| Formula | Space group | Case | Theory | Computed smallest direct gap [eV] | measured |
|---|---|---|---|---|---|
| LiOH | P4/nmm, no. 129 | -2.4% [110] uniaxial strain | PBEsol+D3(BJ)-ATM | 4.283 | - |
| SnTiBa₂O₆ | P4/mmm, no. 123 | +4.5% [110] uniaxial strain | r2SCAN meta-GGA | 2.219 | - |
| tetragonal PbTiO3 | P4mm | +0.75% biaxial strain in the (100) plane | GW (G0W0 from PBE) | 3.914 | - |
| Sc2Ga2SiO8 | C2/m | - | DFT (PBEsol) | 3.179 | - |
| GaLaBaO₄ | I4mm, no. 107 | - | HSE06@PBE | 5.085 | - |
| ilmenite SnCdO₃ | - | - | HSE06@PBE | 2.788 | band gap 3.07 eV (ilmenite) |
| Zr₃HfO₈ | P4̄m2, no. 115 | +2% [110] uniaxial strain | DFT (PBE) | 4.087 | - |
| orthorhombic MgGeN₂ | - | -0.75% [001] uniaxial strain | HSE06@PBE | 4.080 | MgGeN2 (Pna21): band gap 4.28 eV (film, optical transmittance) |
| GaIn₃TeSe₃ | P3m1, no. 156 | - | HSE06@PBE | 0.604 | - |
| Ca₂SrF₆ | P3̄m1, no. 164 | - | HSE03 | 9.184 | - |
| demicheleite-(Cl) (BiSCl) | Pnma, no. 62 | -4.5% [010] uniaxial strain | HSE06@PBE | 2.726 | unstrained BiSCl (Pnma): band gap 1.89 eV (experimental value quoted from Springer Materials) |
| ZrHfS₄ | P3̄m1, no. 164 | under biaxial strain of -0.8% in the (0001) plane | GW (G0W0 from PBE) | 2.428 | - |
| AgCu3O2 | R-3m | - | DFT (PBE) | 0.799 | - |
| farringtonite (Mg₃P₂O₈) | - | applied [100]–[010] shear of +3% | HSE06@PBE | 6.935 | - |
| Si₂GeO₆ | C222, no. 21 | under biaxial strain of +0.75% in the (001) plane | DFT (PBEsol) | 4.651 | - |
| CdI2-type MgI₂ | P3̄m1, no. 164 | under biaxial strain of +0.8% in the (0001) plane | r2SCAN+D3(BJ) | 4.415 | - |